Within BLYP, cubic SrHfO3 (Pm-3m) (at 9 GPa) is found to have a calculated smallest direct gap of 4.166 eV. Experiment gives SrHfO3 (Pnma) a band gap of 6.1 eV (film, spectroscopic ellipsometry).
cubic titanium dioxide (Fm-3m) was studied in PET-OMat-S (machine-learned potential) (remark: without LO-TO splitting), where its highest zone-center phonon equals 549 cm-1. Experimentally, TiO2 (rutile, P42/mnm) has a highest zone-centre phonon of 826 cm⁻¹ (Raman-active B2g mode).
Within PET-OMat-S+D3(BJ) (machine-learned potential), SnGeSiN₄ (Pm) (+1% uniaxial deformation along [100]) is found to have an energy relative to the unstrained cell of 0.503 meV/atom and a uniaxial stress, positive in tension of 1.000 GPa.
A sheet of Sb2Te3 was studied in PBE, where its lattice constant a equals 4.301 Å, its mean distance to the nearest neighbour equals 3.047 Å, its height between the outermost atoms equals 7.403 Å, its shortest distance from Sb to its first shell of neighbours equals 3.012 Å and its longest distance from Sb to its first shell of neighbours equals 3.186 Å.
Hf₃SnS₈ (P-3m1) was studied in HSE06, where its calculated band gap equals 1.75 eV.
Rh₃Pb₂Te₂ (R-3m) was studied in r²SCAN, where its elastic constant C33 equals 108.2 GPa, its elastic constant C44 equals 42.66 GPa, its Poisson's ratio (Hill average) equals 0.284, its longitudinal speed of sound in a polycrystal equals 3.552 km/s, its transverse speed of sound in a polycrystal equals 1.951 km/s and its elastic Debye temperature equals 230.8 K.
Within PBE, AuGaSeTe (I2₁2₁2₁) is found to have a calculated band gap of 0.00 eV.
Within HSE06+D3(BJ), ZrTiO4 (Pmn21) (+4.5% shear strain between [100] and [010]) is found to have a calculated band gap of 4.98 eV. In the lab, unstrained ZrTiO4 (alloy, Pbcn) shows a band gap of 3.65 eV (diffuse reflectance at room temperature).
TaNbAs2 (Imm2) (+0.5% biaxial strain in the (001) plane) was studied in PBEsol (remark: without LO-TO splitting), where its highest zone-center phonon equals 272 cm-1.
Within r²SCAN, NiPdSi₂ (P2₁) ((100) plane strained biaxially by +1.5%) is found to have a calculated band gap of 0.00 eV.
SiSeH₂ (P4/mmm) was studied in SCAN, where its calculated band gap equals 0.00 eV.
ZrMoS₅ (Pm) (at 2 GPa) was studied in PBE (remark: doubtful: the cell's symmetry or starting geometry may have kept it from a lower structure), where its longest distance from Mo to its first shell of neighbours equals 2.513 Å and its change in volume equals -5.188 %.
Within revPBE, LaYAl₂O₆ (R32) is found to have a calculated band gap of 4.65 eV.
Rb2SnI6 (Fm-3m) (-1.2% biaxial strain in the (001) plane) was studied in PBE+D3(BJ) (remark: doubtful: the gap is so narrow that the bands may be crossed or inverted), where its calculated smallest direct gap equals 0.051 eV.
Within PBEsol, K₂PbSnH₆ (P4/mmm) is found to have a formation energy of 0.06 eV/atom.
Y₅Pb₃ (P6₃/mcm) was studied in PBEsol, where its formation energy equals -0.68 eV/atom. Measurements on Y5Pb3 (P63/mcm) find a formation enthalpy of -535.2 kJ/mol (direct isoperibol calorimetry).
GaScO₃ (R3m) was studied in HSE06, where its calculated smallest direct gap equals 3.700 eV.
CsRbMnCl4 (I4mm) (spins ferromagnetic) was studied in PBE, where its bulk modulus equals 18 GPa.
CrMnP₂ (P-3m1) (in the CrMnAs₂ lattice) was studied in AM05, where its density of states within about 0.2 eV of the Fermi level equals 0.682 states/eV per atom, its mean Fermi velocity equals 3.379 10⁵ m/s, its spin polarisation near the Fermi level equals 11.44 % and its largest spin moment on one atom equals 2.974 μB.
rock-salt rubidium bromide ((001) plane strained biaxially by +1%) was studied in PBE+D3(BJ), where its volume equals 41.8 Å³/atom. Measurements on unstrained RbBr (Fm-3m) find a volume of 40.65 Å³/atom (diffraction).
K3NaS2O8 (P-3m1) was studied in HSE06@PBE, where its calculated smallest direct gap equals 7.569 eV.
cubic strontium titanate was studied in GW (G0W0 from PBE), where its calculated band gap equals 3.19 eV. Measurements on it find a band gap of 3.2 eV (powder, photoelectrochemical photocurrent spectrum).
Within PBE, trirutile lithium hexafluorotitanate is found to have a density of 2.894 g/cm³, a mean distance to the nearest neighbour of 1.926 Å, a lattice constant a of 4.719 Å, a lattice constant c of 9.059 Å and a mean distance from the Ti site to its 6 nearest neighbours of 1.891 Å. Measurements on it find a = 4.63, c = 8.935 Å (diffraction).
Ba₃ZrSn₂O₉ (P4/mmm) ((001) plane strained biaxially by -1.2%) was studied in PBE0@PBE, where its calculated band gap equals 3.64 eV.
Within optB88-vdW, TiSe₂ (titanium diselenide) (Pa-3) (at 2 GPa) is found to have a density of states within about 0.4 eV of the Fermi level of 0.762 states/eV per atom and an enthalpy relative to the octahedral (1T) structure of 295.6 meV/atom.
Within r2SCAN+rVV10, CdI2-type hafnium diselenide (remark: without LO-TO splitting) is found to have a highest zone-center phonon of 222 cm-1.
Within GLLB-SC, Ga₅AlP₆ (P3m1) (under uniaxial strain of +1% in the [1-100] direction, other dimensions fixed) is found to have an electron effective mass of 0.19 m_e.
Within r²SCAN, H₃Cu₂O₃Cl (R-3m) is found to have a formation energy of -0.87 eV/atom. Experiment gives Cu4Cl2(OH)6 (atacamite, Pnma) a formation enthalpy of -396.2 kcal/mol.
Within PBE, SiGeO₄ (Cmmm) is found to have an elastic Debye temperature of 880.8 K.
Within PBEsol, ScCu3In2O6 (C2/m) (+1.6% biaxial strain in the (001) plane) is found to have an electron effective mass of 0.65 m_e.
Al3GaS6 (R3) was studied in PBE, where its hole mass (harmonic mean over directions) equals 0.659 m_e, its shear modulus (Hill average) equals 46.04 GPa, its Young's modulus (Hill average) equals 118.5 GPa, its elastic constant C11 equals 165.3 GPa and its elastic constant C12 equals 68.52 GPa.
CdZn₃Se₂Te₂ (Pm) (at 0.5 GPa) was studied in HSE06@PBE, where its calculated band gap equals 1.41 eV.